Formula; Space group; Functional; Result; lab value
ZrRu3C; Pm-3m; DFT-PBEsol; resistivity at 300 K 10.2 μΩ cm; -
Li2PdBi; F-43m; DFT (r2SCAN); "density 7.89 g/cm³; energy above competing phases -16 meV/atom; cohesive energy 2.93 eV/atom; states at Fermi level 0.31 per eV per atom"; -
Ba4Ti3SnO12; P6_3mc; r²SCAN+rVV10; volume 13.3 Å³ per atom; -
gallium antimonide; I-4m2; r²SCAN+rVV10; "density 6.89 g/cm³; energy above competing phases 261 meV/atom; cohesive energy 2.86 eV/atom; states at Fermi level 0.35 per eV per atom"; "GaSb (cubic, F-43m): density 5.61 g/cm³; GaSb (zincblende, F-43m): cohesive energy 3 eV per atom"
SrNF; P-3m1; rev-vdW-DF2; volume 17.1 Å³ per atom; -
LiMgVO4; Imma; DFT (r2SCAN); volume 10.0 Å³ per atom; LiMgVO4 (Cmcm): volume 10.80 Å³/atom (293 K, diffraction)
Zn2GeSe4; P-42m; hybrid DFT (HSE06); calculated least direct gap 1.69 eV; -
lithium hydroxide; P2_13; r²SCAN+rVV10; volume 8.1 Å³ per atom; LiOH (P4/nmm): volume 9.08 Å³/atom (diffraction)
RuRhSb2; P2_1/m; DFT (r2SCAN); formation energy -0.38 eV per atom; -
CsLiCdSe2; I-4m2; r²SCAN+rVV10; net magnetic moment 0.00 μB per atom; -
Rh3PbB2; P6/mmm; r²SCAN+rVV10, from the Fermi surface; mean plasma frequency 3.83 eV; -
GeSiO4; P-421m; hybrid DFT (HSE06); net magnetic moment 0.00 μB per atom; -